Calculated properties

* alpha-Ti (P63/mmc), +0.75% [0001] uniaxial strain: PBEsol mean lateral strain ε_lat -0.227 %
* Cu2ScGaO4 (P-3m1): GW (G0W0@PBE) calculated E_g^dir 2.825 eV
* Co4NiSi10 (C2/m): r²SCAN electronic density of states near the Fermi level (within about 0.4 eV) 0.260 states/eV per atom
* Ba2SnS4 (Ama2): PBE hole conductivity effective mass (directional harmonic mean) 0.762 mₑ
* MnCoPtPd (Pmmm), on the lattice of MnCoPtNi: PBEsol (remark: doubtful) electronic density of states near the Fermi level (within about 0.2 eV) 1.185 states/eV per atom, spin polarization near E_F 41.02 %
* WSSe (P-6m2): LDA calculated band gap 0.81 eV; vs measured: WSSe (P3m1): optical gap 1.89 eV (film, 1 layer, 4 K, reflectance contrast and photoluminescence)
* ordered Hf0.5Zr0.5GeO4 (I-4), (001) plane strained biaxially by +2%: PBE unit cell dimension a 4.999 Å, unit-cell parameter c 10.47 Å, mass per unit volume 6.894 g cm⁻³, mean nearest-neighbor separation 1.873 Å, minimum distance from Hf to its nearest neighbors 2.175 Å, d_max from Hf to its first coordination shell 2.262 Å
* TiN, (110) plane strained biaxially by +1.5%: r²SCAN electronic density of states near the Fermi level (within about 0.2 eV) 0.418 states/eV per atom, average Fermi velocity 7.179 10⁵ m/s
* Pb3SnRu2O9 (P4/mmm), (110) plane strained biaxially by +0.5%: SevenNet-0 (machine-learned potential) E_strain 0.431 meV atom⁻¹, direction-averaged in-plane stress σ_ip (positive for tension) 1.042 GPa
* NbC (P63/mmc): TPSS volume per atom 12.1 Å³/atom; vs measured: NbC (Fm-3m): volume 11.16 Å³/atom (diffraction)
* ThGa2C (R-3m): MACE-MPA-0 (machine-learned potential) (remark: without LO-TO splitting) highest-frequency Γ mode without LO–TO splitting 898 cm^-1
* ordered In0.75Ga0.25As (Pmm2), (001) plane strained biaxially by +1%: SevenNet-0 (machine-learned potential) volume per atom 28.4 Å³/atom